O3TaZn (space group Pm-3m); DFT-PBE; DOS within ~0.2 eV of E_F 0.353 states/eV per atom; G_VRH 64.77 GPa; polycrystalline Young's modulus (Hill) 175.4 GPa; second-order elastic constant C11 396.8 GPa; second-order elastic constant C12 102.0 GPa; second-order elastic constant C44 34.57 GPa
K4InTaCl12 (space group R-3m); DFT (LDA) (remark: doubtful); CBM effective mass 1.57 m₀
vanadium trichloride, two-dimensional crystal, biaxially strained in plane by +4.5%; DFT-PBEsol; total magnetic moment per atom 0.5 μB per atom
TaWVP3 (space group Cm); LAK (remark: doubtful: it includes the strain energy of another functional's geometry); ΔH_f -0.7 eV/atom
YScAl2N4 (space group R-3m); DFT-r2SCAN; calculated band gap 1.0 eV
GaAlAsSb (space group P3m1), +1.6% biaxial strain in the (0001) plane, other dimensions held; PET-OMat-S (machine-learned potential); elastic strain energy 5.551 meV per atom; average of the two in-plane principal stresses (tension taken as positive) 1.991 GPa
HfMoN2 (space group P-3m1); DFT-r2SCAN; mean magnitude of the group velocity on the Fermi surface 3.923 10⁵ m/s
hcp metallic silver (space group P63/mmc); MEAM (force field); V/N 17 Å³ per atom; vs measured: volume = 17.81 Å³/atom (diffraction)
ZrNbCN (space group P4/mmm), -1% uniaxial strain along [001]; DFT-r2SCAN (remark: without LO-TO splitting); maximum zone-center phonon frequency (no LO-TO splitting) 572 cm⁻¹
GeO4Ti (space group Cmmm), +1% (010) biaxial strain, out-of-plane dimension fixed; GW (G0W0 from PBE); calculated band gap 2.8 eV
B2PN, sheet, -1.5% biaxial strain in its plane; WC; VBM depth below vacuum 4.7 eV
Ga2B3N3P2 (space group Cm), on the lattice of Al2B3N3P2; DFT-PBE; directional harmonic mean hole mass ⟨1/m_h*⟩⁻¹ 0.372 m₀